First-principles data

At the PBEsol level, orthorhombic BiOBr (Pnma, orthorhombic) (+2.25% equibiaxial strain in (001)) shows a V/N of 22.1 Å^3/atom. In experiments on unstrained BiOBr (P4/nmm), the volume is 20.64 Å³/atom (diffraction).
At the PBE+U level, rhombohedral BaCo2As2O8 (R-3, rhombohedral) shows a total magnetic moment per atom of 0.46 μ_B/atom.
At the PBE level, cubic Rb2CrF6 (Fm-3m, cubic) (+2% equibiaxial strain in (001)) (remark: doubtful: the average over energy may be far from the value at the Fermi level itself, and can even change the other way) shows a N(E) within ~0.2 eV of EF of 0.829 states/eV per atom.
At the PBE0@PBE level, hexagonal ordered In0.5Ga0.5S (P63mc, hexagonal) (-1.5% equibiaxial strain in (0001)) shows a theoretical smallest direct gap of 2.937 eV.
At the PBE level, Fe2AlB2 MAB phase (-1.6% equibiaxial strain in (001)) shows a V/N of 9.0 Å^3/atom. Measurements on unstrained Fe2AlB2 (Cmmm) find a volume of 9.28 Å³/atom (diffraction).
At the rev-vdW-DF2 level, monoclinic MnCl2 (C2/m, monoclinic) (+1.5% shear deformation between [100] and [010]) shows a total magnetic moment per atom of 0.00 μ_B/atom.
At the LDA level, a 2D sheet of GeSc2STe3 (remark: doubtful: the gap is so narrow that the bands may be crossed or inverted) shows a theoretical smallest direct gap of 0.580 eV.
At the SevenNet-0 (machine-learned potential) level, Fe2CoPd (P4/mmm) (+3% shear strain between [100] and [001]) shows an energy relative to the unstrained structure of 3.045 meV/atom and a shear stress τ of 2.619 GPa.
At the rSCAN level, AuCu3-type ScIn3 (Pm-3m) (on the lattice of YIn3) (remark: doubtful) shows a Fermi-surface average of vF of 6.110 10⁵ m/s.
According to PET-MAD-S 1.6 (machine-learned potential), monoclinic WMo2N3 (C2/m, monoclinic) has a V/N of 10.0 Å^3/atom.
At the PET-OMat-S (machine-learned potential) level, tetragonal TaW2 (I4/mmm, tetragonal) shows a formation energy of -0.11 eV atom⁻¹.
At the PET-OMat-S (machine-learned potential) level, NiAs (Cmc21) (remark: doubtful) shows a V/N of 14.4 Å^3/atom. In experiments on it, the volume is 14.27 Å³/atom (diffraction).
According to SevenNet-0 (machine-learned potential), orthorhombic ordered Ba0.5Ca0.5HfO3 (Pmm2, orthorhombic) has a bulk modulus of 146 GPa.
According to GW (G₀W₀@PBE), hexagonal Be2GaN2Cl (P-6m2, hexagonal) has a theoretical smallest direct gap of 2.909 eV.
At the PBE level, monoclinic ZrSnS4 (C2/m, monoclinic) (remark: doubtful: it includes the strain energy of another functional's geometry) shows a formation energy of -0.84 eV atom⁻¹.
At the PBEsol level, orthorhombic CsPbI2Br (Pmmm, orthorhombic) (Pmmm prior to relaxation) shows a formation energy of -1.22 eV atom⁻¹.
According to PBE, tetragonal ordered Mg0.5Zn0.5Se (P-4m2, tetragonal) (+1% equibiaxial strain in (100)) has a theoretical smallest direct gap of 1.620 eV.
According to PBE+U, orthorhombic CsCoNO4 (Pna21, orthorhombic) has a formation energy of -1.05 eV atom⁻¹.
At the HSEsol level, monoclinic Y2SiGeO7 (Cm, monoclinic) (uniaxial [010] strain of -1%) shows a theoretical Eg of 6.17 eV.
At the PET-OMat-S+D3(BJ) (machine-learned potential) level, hexagonal MoSeTe (P63mc, hexagonal) (+1.6% equibiaxial strain in (0001)) shows a minimum optical phonon frequency ω_min at the Γ point (imaginary modes negative) of 27.77 cm⁻¹.
According to PBEsol, δ-WN (P-6m2) (+3.6% shear strain between [11-20] and [0001]) has a N(E) within ~0.2 eV of EF of 0.504 states/eV per atom, a Fermi-surface average of vF of 7.044 10⁵ m/s, an energy relative to the unstrained structure of 5.191 meV/atom and a shear stress τ of 4.605 GPa.
At the PET-MAD-S 1.6 (machine-learned potential) level, trigonal MgIn2HfO6 (P-3m1, trigonal) (uniaxial [11-20] strain of +1.5%) shows a V/N of 12.7 Å^3/atom.
According to HSE06, TlPbI3 (Cmcm) has a theoretical Eg of 2.77 eV. Measurements on it find a band gap of 2.3 eV.
At the r²SCAN level, SrCaHf2O6 (Imm2) (remark: doubtful) shows a formation energy of -3.73 eV atom⁻¹.
At the rigid-ion Morse (force field) level, ScAlO3 (C2/m) (-0.75% biaxial strain in the (001) plane) shows a V/N of 10.3 Å^3/atom. As measured, unstrained ScAlO3 (Pnma) has a volume of 9.30 Å³/atom (293 K, diffraction).
According to r²SCAN, trigonal AlGa2Sb3 (P3m1, trigonal) has a C33 of 110.4 GPa, a C44 of 29.76 GPa, a ν_VRH of 0.243, an estimated Vickers hardness (empirical correlation) of 5.062 GPa, an aggregate compressional wave velocity VP of 4.422 km s⁻¹ and a transverse wave speed cT in a polycrystalline solid of 2.575 km s⁻¹.
According to rSCAN, B11 TiAg (P4/nmm) (+1.6% biaxial strain in the (110) plane) has a N(E) within ~0.2 eV of EF of 0.401 states/eV per atom and a Fermi-surface average of vF of 4.092 10⁵ m/s.
At the r²SCAN level, trigonal In2GaAs3 (P3m1, trigonal) shows a V/N of 26.6 Å^3/atom.
At the r²SCAN level, trigonal ordered Si1.5Ge0.5C (P3m1, trigonal) (remark: doubtful: it includes the strain energy of another functional's geometry) shows a formation energy of 0.20 eV atom⁻¹.
At the PBE+D3(BJ) level, hexagonal SiO2 (P6222, hexagonal) (-0.75% equibiaxial strain in (10-10)) shows a conduction-band effective mass of 0.52 m_e. In experiments on SiO2 (amorphous), the electron mass is 0.5 m_e (film, tunnelling effective mass, thermally grown thin oxide, Fowler-Nordheim tunnelling).
At the rVV10 level, trigonal Ge2SbScTe5 (P3m1, trigonal) shows a V/N of 30.1 Å^3/atom.
According to PBE+U, tetragonal LiMnTaO4 (P4322, tetragonal) has a formation energy of -2.83 eV atom⁻¹.